DFT results

## MgAg2SiS4 [I-4], elements: metals
r²SCAN results
formation energy of the most stable exchange antisite pair: 0.39 eV

## Sb2Se2S [Pnma], (100) surface
band alignment in G0W0 (on r2SCAN's bands) results
G₀W₀ ionization energy (IE) of the lowest-energy facet: 5.92 eV
G0W0 electron affinity: 4.50 eV

## yttrium zirconium nitride YZr2N3 [I4/mmm]
r²SCAN results
surface energy γ of the lowest-energy face in its most stable termination at the nitrogen-rich limit: 1.13 J/m2
Φ (lowest-energy face, lowest-energy termination, N-rich limit): 1.64 eV

## magnesium iridium boride MgIrB [P6222]
r²SCAN results
average volume per atom: 12.6 A^3/atom

## indium gallium oxide InGaO2 [R32]
r2SCAN+rVV10 results
net spin moment: 0.00 μB/atom

## LiHf2N3 [Immm]
r²SCAN results
net spin moment: 0.00 μB/atom

## Pr2TeO6 [P212121]
HSE results
remark: without spin-orbit coupling
HSE06 conduction-band complexity factor: 0.9
me* (HSE06, lightest direction): 0.54 m_0
me* (HSE06, heaviest direction): 0.62 m_0
minimum vertical separation between the two lowest conduction bands near the CBM (HSE06): 0.47 eV
assured n-type complexity factor calculated with the HSE06 hybrid functional: 0.9
assured conduction-band density of states effective mass at the HSE06 level: 0.56 m_0

## LiLaBi3 intermetallic [Pbcm]
r2SCAN+rVV10 results
mean formation energy of a set of vacancies: 0.89 eV

## cadmium tetraphosphide [P21/c]
r2SCAN+rVV10 results
density: 3.85 g cm⁻³
E_hull (compound itself excluded from the hull): -30 meV atom⁻¹
atomization energy per atom: 3.25 eV/atom
measured: density 3.9 g/cm³ (monoclinic)

## La2PI2 [P-3m1], species: Li
r2SCAN+D4 results
exothermicity of the reaction with solid Li: 0.41 eV per Li atom
relative mass increase Δm/m0 for the first Li uptake step: 1.2 %

## MgPd5Ag2 intermetallic [I4/mmm]
r²SCAN results
net spin moment: 0.00 μB/atom

## scandium gallium nitride ScGa7N8 [Cm], P_{i}
r2SCAN, against HSE06's band edges results
position of the defect's donor level below E_CBM: 1.31 eV
EA − EV: 2.63 eV
deepest defect transition level, from the nearer of the VBM and CBM: 1.31 eV

## HgTe [F-43m], (100) surface
RPBE results
remark: relaxed again to a volume 11% larger than its try's
ΔE_COOH* (RPBE): 1.00 eV
ΔE_HCOO* (RPBE): 0.82 eV
ΔE_COOH* − ΔE_HCOO* calculated with RPBE: 0.176 eV

## radium germanide Ra2Ge [Fm-3m]
r²SCAN results
formation enthalpy: -0.45 eV/atom

## scandium vanadium platinum germanide Sc4V23PtGe24 [C2]
r²SCAN results
calculated band-gap energy: 0.00 eV

## chalcopyrite magnesium silicon phosphide
evGW0 results
calculated band-gap energy: 2.43 eV
measured: band gap 2.34 eV (chalcopyrite, UV-vis-NIR transmittance)

## Dy3NSe3 [Pnma]
r2SCAN+rVV10 results
density: 7.67 g cm⁻³
E_hull (compound itself excluded from the hull): -3 meV atom⁻¹

## Ag2CdSnSeS3 [Cm], (111) surface
r²SCAN results
γ_surf: 0.41 J/m2

## BiGeTe3 [R-3]
evGW0 results
calculated band-gap energy: 0.69 eV

## titanium iridium germanide TiIrGe [Pnma], (2 1 0) surface plane, slab: large
r²SCAN results
F adsorption energy (r2SCAN): -1.637 eV

## lanthanum aluminum oxide La3AlO6 [Cmc21]
HSE results
net spin moment: 0.00 μB/atom

## stannite-type copper zinc germanium selenide
r²SCAN results
formation enthalpy: -0.43 eV/atom

## AgNO3 [R-3c]
a search for surface states (r2SCAN) results
remark: may differ on a face or cut of like energy
calculated intrusion of empty surface bands into the bulk gap: 0.00 eV
calculated in-gap extent of occupied surface states above the bulk VBM: 0.06 eV
calculated part of the energy gap Eg taken up by surface states: 0.06 eV

## lutetium hafnium oxide Lu4Hf3O12 [P-1]
r2SCAN+U, at the ground state's structure results
Ce(III) 5d level depth below EC (est.): 0.69 eV